DFT results

Ag3In3Sn2 (#25), under 2 GPa / DFT (LDA) / V/N: 21.2 Å³ per atom
AgIn (#156) / DFT-r2SCAN / V/N: 21.0 Å³ per atom
CdCo2O4 (Pmmn) / PET-MAD-S 1.6 (machine-learned potential) / V/N: 10.6 Å³ per atom
Al2O3 (alumina) (#62) / DFT-PBE / V/N: 8.4 Å³ per atom [experiment: Al2O3 (R-3c): volume 8.48 Å³/atom (diffraction)]